Calculated properties

| crystal | space group | system | method | remark | magnetic moment [μB/atom] | observed |
|---|---|---|---|---|---|---|
| RuCoNiCu2Al5 | Amm2, No. 38 | -3.6% uniaxial strain along [001], other dimensions held | PBEsol | - | 0.00 | - |
| Mn2FeGa | F-43m, No. 216 | - | HSE06 | doubtful | 0.29 | Mn2FeGa (tetragonal Heusler (D0_22-type), I4/mmm): saturation moment per atom = 0.1775 μB (5 K, magnetometry) |
| MnIr2Al4 | R-3m | - | PBEsol | - | 0.44 | - |
| CoRu2Sb | Fm-3m, No. 225 | +2% biaxial strain in the (111) plane | r2SCAN+rVV10 | - | 0.61 | - |
| MoF5 | C2/m | - | HSEsol | - | 0.17 | - |
| SrOsF6 | R-3m, No. 166 | on the lattice of BaOsF6 | HSE06 | - | 0.25 | - |
| Fe | Fm-3m | +1.5% uniaxial strain along [111], other dimensions held | PBEsol+SOC | doubtful | 0.46 | unstrained Fe (Im-3m): saturation moment per atom = 2.22 μB (ground state) |
| VFe8 | I4/mmm | -1.5% biaxial strain in the (001) plane | PBEsol | doubtful | 1.74 | - |